Computed values

## TiSn3S6Te2 [P3m1]
HSE06+D3(BJ) results
calculated Eg: 0.00 eV

## HfNbSi2C4 [P3m1]
HSE06 results
calculated Eg: 0.00 eV

## Rb2PbHfSe4 [P-1], P-1 order
B3PW91 results
calculated Eg: 2.70 eV

## Nb3GaN [Cmcm], ε_biax = -1.6% in the (001) plane
optPBE-vdW results
calculated Eg: 0.00 eV

## C4H10Cl2N10Zn [C2/c]
HISS results
calculated Eg: 6.35 eV

## hexagonal LiO [P63/mmc]
HSE06 results
calculated Eg: 4.61 eV
measured: optical gap 3.0 eV (powder, 295 K, UV/Vis diffuse reflectance)

## Al5PAs4 [R-3m], [0001] axis strained by +3.6%, remaining dimensions unchanged
HSE06 results
calculated Eg: 0.00 eV

## SrRuFeP2 [I-4m2]
HSE06 results
calculated Eg: 0.00 eV

## SrPb2SnTe4 [P4/mmm]
HLE17 results
calculated Eg: 1.32 eV

## CoNi3Ge2 [P4mm], ε_biax = +2.4% in the (001) plane
LAK results
calculated Eg: 0.00 eV

## B2NP [Pmma]
PBEsol+D3 results
remark: doubtful: the gap is so narrow that the bands may be crossed or inverted
calculated Eg: 0.14 eV

## TaSiSe2 [P63/mmc]
r2SCAN+SOC results
calculated Eg: 0.00 eV

## LiAgHgSiTe4 [Pc]
HSE06 results
calculated Eg: 1.32 eV

## W8Pt [I4/mmm]
SCAN+rVV10 results
calculated Eg: 0.00 eV

## Ga2GeN [P63/mmc]
vdW-DF2 results
calculated Eg: 0.00 eV

## C7H8O2Te [P-1], +1.5% uniaxial strain along [010], other dimensions held
r2SCAN+rVV10 results
calculated Eg: 2.20 eV

## Cs2ZnSi [Cmcm], ε_biax = -2% in the (001) plane
HSEsol+SOC results
calculated Eg: 0.99 eV

## Cs2SnCl5Br [I4mm], in the unit cell of Cs2GeCl5Br
DD-RSH-CAM results
calculated Eg: 5.11 eV

## MgTa2O6 [P42/mnm], -3% [110] uniaxial strain
r2SCAN+SOC results
calculated Eg: 3.48 eV
measured: unstrained MgTa2O6 (P42/mnm): band gap 4.28 eV (absorption edge in optical transmission)

## WGe2 [I4/mmm], +2.4% biaxial strain in the (001) plane
HSE06 results
calculated Eg: 0.00 eV

## In2Al5P3As4 [R3m]
HSE06 results
calculated Eg: 1.50 eV

## RbNiO6I [P312], P = 3 GPa
HSE06 results
calculated Eg: 3.30 eV

## Zr4HfAlN6 [C2/m], +0.5% biaxial strain in the (001) plane
PBEsol results
calculated Eg: 0.00 eV

## PbMgS2 [P3m1]
HSE06@PBE results
calculated Eg: 1.83 eV